Computed values

compound & space group & system & theory & remark & result & experiment \\
\hline
As2 Mg6 Mn1 & P$\bar{6}$2m & - & LDA & - & magnetic moment per atom 0.38 μB per atom & - \\
Ta2GaC MAX phase & P63/mmc & at 16 GPa & PBEsol & - & DOS near E$_{F}$ (about ±0.2 eV) 0.339 states/eV per atom & - \\
Al1 Fe1 Os1 Ti1 & F$\bar{4}$3m & - & r²SCAN & - & DOS near E$_{F}$ (about ±0.2 eV) 0.662 states/eV per atom; average Fermi velocity 2.649 10⁵ m/s; spin polarisation near the Fermi level -86.47 %; Voigt–Reuss–Hill shear modulus 83.83 GPa; Young's modulus (Voigt–Reuss–Hill average) 221.5 GPa; elastic stiffness coefficient c$_{11}$ 297.5 GPa & - \\
B-tantalum pentoxide & C2/c & -3% uniaxial strain along [100] & AK13 & doubtful & electron effective mass 1.78 mₑ & - \\
Ba2LaTaO6 & R-3 & -1% biaxial strain in the (11-20) plane & SevenNet-l3i5 (machine-learned potential) & - & cell volume per atom 16.4 A^3/atom & - \\
MgLi2SiTe4 & I-42m & - & PET-OMat-S (machine-learned potential) & - & elastic stiffness coefficient c$_{44}$ 14.96 GPa; ν$_{VRH}$ 0.294; aggregate compressional wave velocity V$_{P}$ 3.402 km/s; transverse wave speed c$_{T}$ in a polycrystalline solid 1.838 km/s; Debye temperature from elastic constants 194.8 K & - \\
BeAg2SiS4 & C2 & C2 order & HSE06 & - & cell volume per atom 19.6 A^3/atom & - \\
Co1 Pt6 W1 & Fmmm & - & HSE06 & doubtful & ΔH$_{f}$ -0.32 eV per atom & - \\
Ag1 Li2 Na1 Rb4 Te4 & I$\bar{4}$2m & - & PET-OMat-S (machine-learned potential) & - & elastic stiffness coefficient c$_{44}$ 7.86 GPa; ν$_{VRH}$ 0.278; aggregate compressional wave velocity V$_{P}$ 2.767 km/s; transverse wave speed c$_{T}$ in a polycrystalline solid 1.535 km/s; Debye temperature from elastic constants 156.2 K & - \\
Co2 Ni1 Rh1 & Pmm2 & -0.75% biaxial strain in the (001) plane & LDA & - & DOS near E$_{F}$ (about ±0.2 eV) 1.135 states/eV per atom; average Fermi velocity 2.626 10⁵ m/s; spin polarisation near the Fermi level -25.30 %; maximum atom-resolved spin moment 1.591 μ_B & - \\
F1 H1 Mg1 & Pmn2$_{1}$ & - & TASK & - & reciprocal of the direction-averaged inverse hole effective mass 1.487 mₑ; median photon energy of the optical transitions 12.27 eV & - \\
ZrTa2C3 & I4/mmm & +2.4% uniaxial strain along [100], other dimensions held & optB88-vdW & - & DOS near E$_{F}$ (about ±0.2 eV) 0.311 states/eV per atom & - \\
Ca2LaNaSe4 & Cmmm & - & PBEsol & - & electron effective mass 0.45 mₑ & - \\
Co3 Sc2 Si1 & P6$_{3}$/mmc & - & r²SCAN & - & crystallographic density D$_{x}$ 6.141 g/cm³; mean nearest-neighbour (NN) spacing 2.477 Å; a-axis length 4.984 Å; cell length c 7.412 Å; mean distance between the silicon site and the 6 closest atoms 2.366 Å & a = 4.945, c = 7.91 Å \\
Mg5 Se3 Te4 Zn2 & R3m & - & HSE06 & - & computed lowest direct bandgap 2.287 eV & - \\
YZr8 & P6/mmm & on the lattice of ScZr8 & r²SCAN & - & DOS near E$_{F}$ (about ±0.2 eV) 0.628 states/eV per atom & - \\